Calculated properties

| Crystal | Symmetry | Case | lab value | Method | Atomic volume [Å^3/atom] |
|---|---|---|---|---|---|
| Ti2PtNiGe2 | R3m | - | - | CAM-B3LYP | 16.1 |
| wurtzite ZnO | P6_3mc, no. 186 | -1% biaxial strain in the (10-10) plane | unstrained ZnO (P63mc): volume 11.80 Å³/atom (diffraction) | PET-OMAD-S (machine-learned potential) | 11.7 |
| 1T-HfS2 | - | - | - | BEEF-vdW | 24.2 |
| AuSn2 | Pnnm | +3% biaxial strain in the (010) plane | unstrained AuSn2 (Pbca): volume 23.72 Å³/atom (diffraction) | rev-vdW-DF2 | 26.1 |